{"formula": "tetragonal GeO2", "sg": "I4/m", "case": "vanadium atom occupying a germanium lattice site, dopant: V, 8.33%", "xc": "r2SCAN meta-GGA", "total magnetic moment per cell [μB]": 1, "maximum site-projected spin moment [μB]": 0.841}
{"formula": "Co7Pd2Ni5", "sg": "P3m1", "case": "Al substituting for Co (site 6 of 7), 4.76% Al", "xc": "DFT (PBEsol)", "lattice parameter a [Å]": 2.521, "unit cell dimension c [Å]": 28.42, "average distance from the impurity site to the 12 nearest atoms [Å]": 2.504, "per-atom volume change ΔV/V0 [%]": 0.422}
{"formula": "hexagonal Ru4Ir", "sg": "P-6m2", "case": "point defect Co(Ru) (site 4 of 5), dopant: Co, 12.5%", "xc": "PBEsol+SOC", "N(E) within ~0.4 eV of EF [states/eV per atom]": 0.929, "total magnetic moment per cell [μB]": 1.217, "maximum site-projected spin moment [μB]": 1.234, "max. abs. orbital moment on a single atom [μB]": 0.063}
{"formula": "cubic YPo (10-10) surface", "sg": "Fm-3m", "case": "film thickness 7.6 Å", "xc": "HSE06 hybrid DFT", "calculated band gap [eV]": 0.0}
{"formula": "orthorhombic Pd3CuZn (001) surface", "sg": "Cmcm", "case": "film thickness 8.1 Å", "xc": "r2SCAN+SOC", "remark": "doubtful: it includes the strain energy of another functional's geometry", "γ_surf [J m⁻²]": 1.6}
{"formula": "tetragonal BeCd3Te4", "sg": "I-42m", "case": "point defect Cu(Cd) (site 1 of 2), 1 out of 15", "xc": "r2SCANh", "calculated widest band gap in the vicinity of the Fermi level [eV]": 1.698, "total magnetic moment per cell [μB]": 1, "maximum site-projected spin moment [μB]": 0.238}
{"formula": "tetragonal ZrPd5Ag2", "sg": "I4/mmm", "case": "neutral point defect Pd(Ag), cell size N_atoms = 32", "xc": "r2SCAN meta-GGA", "mean outward relaxation of the nearest neighbours around the defect [Å]": -0.017, "maximum displacement of a host atom from its unrelaxed position [Å]": 0.022}
{"formula": "cubic IrAsTe (001) surface", "sg": "P213", "case": "film thickness 15.4 Å", "xc": "r2SCAN meta-GGA", "γ_surf [J m⁻²]": 1.1}
{"formula": "rocksalt CdO", "case": "point defect As(O), 1 out of 16", "xc": "SevenNet-0 (machine-learned potential)", "ΔE_sub [eV]": 3.4}
{"formula": "wurtzite GaP", "sg": "P63mc", "xc": "r2SCANh", "calculated widest band gap in the vicinity of the Fermi level [eV]": 2.231, "calculated E_LUMO − E_HOMO [eV]": 2.231, "measured": "GaP (P63mc): band gap 2.19 eV (nanostructure, film, 10 K, photoluminescence excitation)"}
{"formula": "tetragonal Ba2Sc2Sb2P", "sg": "I4/mmm", "xc": "MACE-MPA-0 (machine-learned potential)", "G_VRH [GPa]": 24.49, "Young's modulus (Voigt–Reuss–Hill average) [GPa]": 60.71, "elastic constant C11 [GPa]": 105.5, "elastic constant C12 [GPa]": 20.76, "elastic constant C13 [GPa]": 11.72, "elastic constant C33 [GPa]": 63.15}
{"formula": "tetragonal TbFe2Si2", "sg": "I4/mmm", "case": "neutral point defect V(Tb), 25-atom cell, μi = μi(pure element)", "xc": "r2SCAN meta-GGA", "remark": "not the ground state; doubtful: it includes the strain energy of another functional's geometry", "ΔEf [eV]": 4.1}
{"formula": "trigonal ZnBi2O6 (11-20) surface", "sg": "P-31m", "case": "film thickness 10.9 Å", "xc": "r2SCAN meta-GGA", "electron affinity (EA) [eV]": 7.1}
{"formula": "trigonal HfZr2C3 (10-10) surface", "sg": "P-3m1", "case": "film thickness 14.2 Å", "xc": "r2SCAN meta-GGA", "work function [eV]": 3.6}
{"formula": "tetragonal Pt3Ag2", "sg": "I4/mmm", "xc": "optB88-vdW", "N(E) within ~0.2 eV of EF [states/eV per atom]": 1.110}
{"formula": "Rh6CuAl5", "sg": "Cmmm", "case": "(010) surface, 12.6 Å film", "xc": "r2SCAN meta-GGA", "⟨dNN⟩ [Å]": 2.532, "slab thickness between the outermost nuclei [Å]": 10.60, "shortest interatomic contact [Å]": 2.503}
{"formula": "trigonal Ta4MoSi3C8", "sg": "P3m1", "case": "point defect Ge(C) (site 4 of 8), 1 out of 24", "xc": "HSE06 hybrid DFT", "N(E) within ~0.4 eV of EF [states/eV per atom]": 0.286}
{"formula": "monoclinic Ga5Al2As5Sb2", "sg": "Cm", "case": "neutral point defect V(Sb) (next to 3 Al and 1 Ga), 42-atom cell, μi = μi(pure element)", "xc": "r2SCAN meta-GGA", "remark": "doubtful", "ΔEf [eV]": 2.8}
{"formula": "hexagonal YPd2Si (10-10) surface", "sg": "P63/mmc", "case": "film thickness 11.0 Å", "xc": "HSE06 hybrid DFT", "remark": "doubtful", "N(E) within ~0.2 eV of EF [states/eV per atom]": 0.406}
{"formula": "Zr4NbZn5", "sg": "P4/mmm", "case": "(110) surface, 7.1 Å film", "xc": "optB88-vdW", "remark": "doubtful: it includes the strain energy of another functional's geometry", "γ_surf [J m⁻²]": 1.7}
{"formula": "monoclinic FePd3Au (001) surface", "sg": "C2/c", "case": "film thickness 6.7 Å", "xc": "HSE06 hybrid DFT", "calculated band gap [eV]": 0.0}
{"formula": "monoclinic In2AlP3", "sg": "Pm", "case": "neutral point defect P(i), cell size N_atoms = 24", "xc": "DFT-LDA", "remark": "doubtful", "total magnetic moment per cell [μB]": 0.109, "maximum site-projected spin moment [μB]": 0.053}
{"formula": "tetragonal Pt9Zn2Sn", "sg": "P4/mmm", "case": "point defect Ni(Pt) (site 1 of 4), 1 out of 18", "xc": "TM", "remark": "doubtful: it includes the strain energy of another functional's geometry", "ΔE_sub [eV]": 0.2}
{"formula": "orthorhombic SrCaHgP2 (010) surface", "sg": "Cmc21", "case": "film thickness 8.3 Å", "xc": "sX-LDA", "electron affinity (EA) [eV]": 2.2}
{"formula": "monoclinic W3SeS5", "sg": "Cm", "xc": "HSE06+D3(BJ)", "remark": "doubtful: it includes the strain energy of another functional's geometry", "alloy formation enthalpy from the R3m parent compounds WS2 and WSe2 [meV atom⁻¹]": 0.977}
{"formula": "rhombohedral LaSc3O6", "sg": "R3", "xc": "HSE06 hybrid DFT", "lattice parameter a [Å]": 5.530, "unit cell dimension c [Å]": 14.35}
{"formula": "B20 NiSi (001) surface", "sg": "P213", "case": "film thickness 8.9 Å", "xc": "r2SCAN meta-GGA", "work function [eV]": 4.8, "measured": "NiSi (Pnma): work function 4.7 eV"}
{"formula": "rhombohedral Bi2Te3", "case": "point defect Se(Bi), dopant: Se, 7.14%", "xc": "TM", "calculated widest band gap in the vicinity of the Fermi level [eV]": 0.708, "calculated E_LUMO − E_HOMO [eV]": 0.000, "measured": "undoped Bi2Te3 (tetradymite-type, R-3m): band gap 0.13 eV (300 K)"}
{"formula": "monoclinic LaScO3 (001) surface", "sg": "P21/m", "case": "film thickness 12.8 Å", "xc": "r2SCAN+rVV10", "electron affinity (EA) [eV]": 1.6}
{"formula": "trigonal CuGaTe2 (11-20) surface", "sg": "P3m1", "case": "film thickness 8.5 Å", "xc": "HSE06 hybrid DFT", "calculated band gap [eV]": 1.2, "measured": "bulk CuGaTe2 (phase not stated): band gap 1.23 eV (298 K, direct)"}
{"formula": "Rb2O", "case": "slab cut parallel to the (10-10) plane, approximately 14 Å thick, with K on the outermost Rb sites", "xc": "DFT (PBEsol)", "electron affinity (EA) [eV]": 1.6}
{"formula": "orthorhombic Sc3ZnC", "sg": "Cmcm", "xc": "r2SCAN+rVV10", "formation enthalpy [eV per atom]": -0.5}